Simulation summary

crystal & space group & functional & result & experimental value \\
\hline
Na$_{2}$HTeSO$_{5}$F$_{3}$ & P2$_{1}$/c & r2SCAN shifted to the HSE06 gap & refractive index at 589 nm (along b) 1.59; refractive index at 589 nm (at 24° from a) 1.64; refractive index at 589 nm (at 25° from c) 1.68 & - \\
YBiO3 & C2/m & r²SCAN & density 7.09 g/cm³ & - \\
NbBO$_{4}$ & I$\bar{4}$ & r²SCAN & volume 17.7 Å³/atom & NbBO4 (I41/amd): volume = 8.81 Å³/atom (diffraction) \\
PbCo$_{2}$SbO$_{6}$ & R3 & r2SCAN+U & electron mass (in the ab plane) 7.2 m_e; electron mass (along c) 9.3 m_e & - \\
lithium manganese hydride Li4MnH6 & Im-3m, no. 229 & r²SCAN & formation energy -0.31 eV/atom & - \\
C$_{13}$H$_{18}$Cl$_{2}$FeN$_{4}$O & P1 & r2SCAN+rVV10 & shear modulus 5.7 GPa; Young's modulus 15.3 GPa; Poisson ratio 0.33; density 1.59 g/cm³; hydrostatic bulk modulus 14.5 GPa; universal anisotropy index 1.7 & - \\
C$_{4}$H$_{5}$GdN$_{2}$O$_{7}$S & P2$_{1}$/c & r2SCAN+rVV10 shifted to the HSE06 gap & refractive index at long wavelengths 1.72; electronic permittivity 2.94; refractive index at 589 nm 1.74; birefringence at long wavelengths 0.185; birefringence at 589 nm 0.206; Abbe number 38 & - \\
K3SbO4 & P2/c & r2SCAN shifted to the HSE06 gap & refractive index at long wavelengths 1.73; electronic permittivity 3.01; refractive index at 589 nm 1.76; birefringence at long wavelengths 0.031; birefringence at 589 nm 0.036; Abbe number 34 & - \\